Crystal & Space group & Case & Theory & Remark & Result & measured \\
\hline
RhCo$_2$ & Immm & (010)-oriented surface, film thickness 3.6 Å & DFT-PBE & - & E$_{surf}$ 2.20 J m-2 & - \\
InN & - & (10$\bar{1}$0)-oriented surface, film thickness 15.3 Å & HSEsol & - & CBM depth below vacuum 4.88 eV & InN (P63mc): electron affinity 5.7 eV \\
Cd$_2$TiSnO$_6$ & R3 & - & DFT-PBEsol & - & directionally averaged hole effective mass (harmonic mean) 1.245 m0; Hill shear modulus 47.06 GPa; E$_{Hill}$ 128.0 GPa; highest zone-center phonon frequency of the computed cell 636.3 cm-1; energy relative to the composition-weighted average of CdTiO$_3$ and CdSnO$_3$ in their R$\bar{3}$ forms 26.93 meV/atom; ν$_{VRH}$ 0.360 & - \\
HfZrGe$_2$O$_8$ & C2 & - & LAK & - & calculated largest energy gap near the Fermi level 4.941 eV; calculated energy gap between occupied and unoccupied states 4.941 eV & - \\
TaW$_3$S$_8$ & P$\bar{6}$m2 & substitutional Sb on the S site (Sb$_\text{S}$) (site 1 of 4), with 4.17% antimony & GFN1-xTB (tight binding) & - & density of states within about 0.4 eV of the Fermi energy 0.336 states/eV per atom & - \\
As$_2$O$_3$ & Fdd2 & two-dimensional crystal, 2L & HSE06@PBE & - & CBM depth below vacuum 1.70 eV & - \\
CdSnSeTe & R3m & (11$\bar{2}$0)-oriented surface, film thickness 6.4 Å & DFT (LDA) & - & CBM depth below vacuum 3.82 eV & - \\
2-MnP$_4$ & - & - & MACE-MPA-0 (machine-learned potential) & - & V/N 14.3 Å^3/atom & volume 14.61 Å³/atom (diffraction) \\
SiC & R3m & substitutional In on the Si site (In$_\text{Si}$), +2% (111) epitaxial strain, dopant fraction 1/16 & DFT-PBE & doubtful & cell spin magnetic moment 0.202 Bohr magnetons; largest atomic spin magnetic moment 0.021 Bohr magnetons & - \\
stishovite (SiO2) & P42/mnm & (100) surface, 8.5 Å film & MS2 & - & CBM depth below vacuum 3.90 eV & SiO2 (phase not stated): electron affinity 0.9 eV \\
RhCuAl4 & I422 & - & DFT-PBE & - & V/N 15.3 Å^3/atom & - \\
RhNiAs & P4/nmm & Zn substituting for As, 12.5% Zn & DFT-PBEsol & - & cell parameter a 3.539 angstrom; lattice parameter c 6.160 angstrom; average of the 9 shortest interatomic distances from the doping site 2.510 angstrom; volume change per atom -0.289 % & - \\
Al$_3$PAs$_2$ & P3m1 & (11$\bar{2}$0)-oriented surface, film thickness 4.0 Å & DFT-r2SCAN & - & CBM depth below vacuum 3.61 eV & - \\
RhPt2 & P-3m1 & under +1.5% of biaxial strain in the (0001) plane ({111} on the underlying cubic axes) & DFT-PBEsol & - & density of states within about 0.4 eV of the Fermi energy 1.674 states/eV per atom & - \\
HInO$_2$ & Pmn2$_1$ & (100)-oriented surface, film thickness 6.6 Å & HSE06@PBE & - & CBM depth below vacuum 4.72 eV & - \\
ordered Cd$_{0.5}$Hg$_{0.5}$Cl$_2$ & C2/m & - & PBE+D3(BJ) & - & average spacing between neighboring layers 5.835 angstrom & - \\
chalcopyrite CuInSe2 & I-42d & - & HSE06+D3(BJ)-ATM & - & calculated energy band gap 0.62 eV & band gap 1.02 eV (chalcopyrite, 300 K) \\
ordered Hf$_{0.5}$Ti$_{0.5}$Cl$_4$ & P2 & substitutional vanadium on the Ti site, site fraction 1/4 & PBE+D3(BJ) & - & cell spin magnetic moment 1 Bohr magnetons; largest atomic spin magnetic moment 0.856 Bohr magnetons & - \\
WC-type NbN & - & (11$\bar{2}$0)-oriented surface, film thickness 8.9 Å & revPBE & doubtful: it includes the strain energy of another functional's geometry & E$_{surf}$ 2.85 J m-2 & - \\
bcc Fe & - & (110)-oriented surface, film thickness 6.0 Å & PW91 & - & total magnetic moment per atom 2.52 Bohr magnetons per atom & - \\
MoCSi & I4mm & substitutional As on the C site (As$_\text{C}$), site fraction 1/9 & DFT-PBEsol & - & ΔE$_{sub}$ -1.09 eV & - \\
BeHgZn2Te4 & Pm & neutral Be vacancy, 32-atom cell & r2SCAN+rVV10 & - & calculated largest energy gap near the Fermi level 1.324 eV; calculated energy gap between occupied and unoccupied states 0.000 eV & - \\
bulk Janus 3R-MoSSe & - & two-dimensional crystal, 5L & PBE+D3(BJ) & - & cleavage energy E$_{cl}$ 0.65 J m-2 & - \\
Sc2CO & R-3m & neutral Sc vacancy, 28-atom cell & DFT-PBEsol & - & density of states within about 0.4 eV of the Fermi energy 0.344 states/eV per atom & - \\
InGaBP3 & P3m1 & neutral B vacancy, 24-atom cell, from the pure elements & DFT-PBEsol & doubtful & ΔE$_f$ 0.94 eV & - \\
Al12As9Sb2P & Pm & - & DFT-PBE & - & energy relative to the composition-weighted average of Al$_4$As$_3$Sb and Al$_4$As$_3$P in their Pmm2 forms 4.212 meV/atom & - \\
TiNbCN & I$\bar{4}$m2 & - & DFT-PBEsol & - & cell parameter a 4.337 angstrom; lattice parameter c 8.703 angstrom & - \\
CoCu & P$\bar{3}$m1 & (10$\bar{1}$0)-oriented surface, film thickness 6.5 Å & MACE-MPA-0 (machine-learned potential) & - & E$_{surf}$ 1.78 J m-2 & - \\
WMoSe3Te & C2/m & - & MACE-MPA-0+D3(BJ) (machine-learned potential) & - & bulk elastic modulus 63 GPa & - \\
AlNO$_4$ & I$\bar{4}$ & (100)-oriented surface, film thickness 6.9 Å & PBE0@PBE & - & ionisation energy 8.74 eV & - \\
Ag & - & (111)-oriented surface, film thickness 9.6 Å & revPBE & doubtful: it includes the strain energy of another functional's geometry & E$_{surf}$ 0.63 J m-2 & Ag (Fm-3m): mean surface energy 1.14 J/m² (crystal-vapor) \\
PtPdSi$_2$ & Pmn2$_1$ & (100)-oriented surface, film thickness 7.1 Å & DFT-PBE & - & vacuum work function 4.68 eV & - \\